Computed values

| Compound | Space group | System | Functional | Remark | Result | experiment |
|---|---|---|---|---|---|---|
| La-Sc-Ga compound LaScGa2 | P4/mmm, #123 | +0.5% uniaxial strain along [001] | hybrid DFT (HSE06) | - | electronic DOS in a window of about ±0.2 eV centered on the Fermi energy 0.445 states/eV per atom; Fermi-surface average of vF 5.041 10⁵ m/s | - |
| LaAuGa3 | I4mm | - | LAK | - | formation energy from the elements -0.7 eV atom⁻¹ | - |
| Y-Mn-Ga compound Y2Mn2Ga | Cmmm, #65 | - | DFT (r2SCAN) | - | lowest ω_opt(Γ) (< 0 if imaginary) 86.18 cm⁻¹ | - |
| zircon-type ScPO4 | - | - | DFT (PBEsol) | - | mean phonon thermal conductivity κph at a temperature of 300 K 15.62 W/(m K); phonon thermal conductivity κph in the plane normal to c at room temperature 12.93 W/(m K); lattice thermal conductivity parallel to c (300 K) 21.00 W/(m K); directionally averaged lattice thermal conductivity at room temperature without isotope scattering 15.64 W/(m K) | - |
| 1T-PtS2 | - | +3.38% shear strain between [1-100] and [0001] | HSE06+D3 | - | lowest ω_opt(Γ) (< 0 if imaginary) 325.4 cm⁻¹ | - |
| lead aluminum niobium oxide (Pb2AlNbO6) | Fm-3m, #225 | - | DFT (PBEsol) | - | B0 185 GPa | - |
| Ba2ZrTiN4 | P4mm | - | DFT-LDA | - | calculated Eg^dir 0.671 eV | - |
| Hf4ZrS9Te | P3m1, #156 | +3% uniaxial strain along [11-20] | HSE06+D3(BJ) | - | electronic DOS in a window of about ±0.4 eV centered on the Fermi energy 0.148 states/eV per atom; strain energy 7.928 meV atom⁻¹; stress along the uniaxial loading direction (positive for tension) 3.833 GPa | - |
| strontium copper silicide (SrCu2Si) | P6_3/mmc, #194 | - | DFT (PBEsol) | - | atomic volume 19 Å³/atom | - |
| InNiO2 | C2/m | - | DFT (r2SCAN) | - | atomic volume 12 Å³/atom | - |
| Zn2SbBr | I-42d, #122 | - | optPBE-vdW | - | calculated Eg^dir 0.764 eV | - |
| Mn4ZnSSeTe3 | Cm | - | MACE-MPA-0 (machine-learned potential) | not the ground state | lowest ω_opt(Γ) (< 0 if imaginary) 45.92 cm⁻¹ | - |
| β-MoGe2 | I4/mmm, #139 | - | DFT (r2SCAN) | - | electronic DOS in a window of about ±0.4 eV centered on the Fermi energy 0.200 states/eV per atom; highest zone-center phonon frequency of the computed cell 263.8 cm⁻¹ | - |
| EuCa3Zn2 | P4mm | - | hybrid DFT (HSE06) | - | formation energy from the elements -0.1 eV atom⁻¹ | - |
| Ti-Ru compound Ti3Ru | Immm, #71 | - | hybrid DFT (HSE06) | - | electronic DOS in a window of about ±0.2 eV centered on the Fermi energy 0.754 states/eV per atom; Fermi-surface average of vF 3.206 10⁵ m/s | - |
| Sr2NF | R-3m, #166 | - | DFT-LDA | - | formation energy from the elements -2.2 eV atom⁻¹ | - |
| TiAl3-type VPt3 | - | -0.75% uniaxial strain along [110] | SOGGA11 | - | atomic volume 15 Å³/atom | unstrained VPt3 (I4/mmm): volume = 14.36 Å³/atom (diffraction) |
| zirconium vanadium arsenide (ZrVAs2) | P6_3mc, #186 | - | DFT (r2SCAN) | not the ground state | theoretical density 6.394 g/cm^3; mean nearest-neighbour distance 2.614 Å; unit-cell edge length a 3.822 Å; cell length c 11.99 Å; average distance from the V site to its 6 nearest neighbors 2.601 Å | - |
| mercury magnesium telluride (Hg2MgTe3) | Imm2, #44 | - | DFT (r2SCAN) | - | formation energy from the elements -0.5 eV atom⁻¹ | - |
| TlMnF6 | R-3 | - | DFT (PBEsol) | - | elastic stiffness constant C13 6.21 GPa; elastic stiffness constant C33 34.53 GPa; elastic stiffness constant C44 24.81 GPa; νH -0.189; longitudinal sound speed in the polycrystalline material 1.918 km s⁻¹; aggregate shear-wave velocity VS 1.460 km s⁻¹ | - |
| cesium bismuth sulfide (CsBiS2) | R3m, #160 | - | DFT-LDA | - | CBM effective mass 0.21 m_e | - |
| indium gallium aluminum antimonide (InGa2Al3Sb6) | P3m1, #156 | -2% biaxial strain in the (11-20) plane | r2SCAN+SOC | - | strain energy 8.555 meV atom⁻¹; avg. in-plane stress (+ = tension) -2.306 GPa | - |
| TaRuSb | F-43m | +2.4% uniaxial strain along [001] | DFT (PBEsol) | - | calculated Eg^dir 1.762 eV | - |
| Ag-Pd-Ga-Al compound Ag4Pd2GaAl | P-6m2, #187 | - | r2SCAN-L | - | electronic DOS in a window of about ±0.2 eV centered on the Fermi energy 0.390 states/eV per atom | - |
| lead zinc iodide (Pb2ZnI6) | P-31m, #162 | on the lattice of Pb2CdI6 | HSE06+D3 | - | calculated Eg^dir 3.140 eV | - |
| cadmium mercury zinc telluride (CdHg4Zn3Te8) | R3m, #160 | - | DFT (r2SCAN) | - | lowest ω_opt(Γ) (< 0 if imaginary) 13.61 cm⁻¹; mean phonon thermal conductivity κph at a temperature of 300 K 1.140 W/(m K); phonon thermal conductivity κph in the plane normal to c at room temperature 1.250 W/(m K); lattice thermal conductivity parallel to c (300 K) 0.918 W/(m K); directionally averaged lattice thermal conductivity at room temperature without isotope scattering 1.148 W/(m K) | - |
| nickel lead fluoride (NiPbF6) | R-3, #148 | - | LDA+U | - | net spin moment 0.2 μB/atom | - |
| In7N3As3Sb | Imm2, #44 | -0.8% uniaxial strain along [001] | DFT (r2SCAN) | - | longest N–neighbour distance in the first coordination sphere 2.282 Å; mean ε_trans 0.292 % | - |
| In2Al2P3As | R3m | +1.5% biaxial strain in the (0001) plane | DFT (PBEsol) | - | atomic volume 24 Å³/atom | - |
| Rb2RuClBr5 | I4mm, #107 | - | PET-OMat-S (machine-learned potential) | - | formation energy from the elements -1.2 eV atom⁻¹ | - |
| potassium thallium tin bromide (KTlSn2Br6) | R3, #146 | - | DFT (PBEsol) | - | formation energy from the elements -1.1 eV atom⁻¹ | - |
| Ti-W compound Ti3W5 | Im-3m, #229 | - | PBEsol+DMFT | - | largest paramagnetic-state d-shell local moment at long times 0.129 Bohr magnetons; largest instantaneous d-shell moment m_inst 1.596 Bohr magnetons; effective mass enhancement 1.065 | - |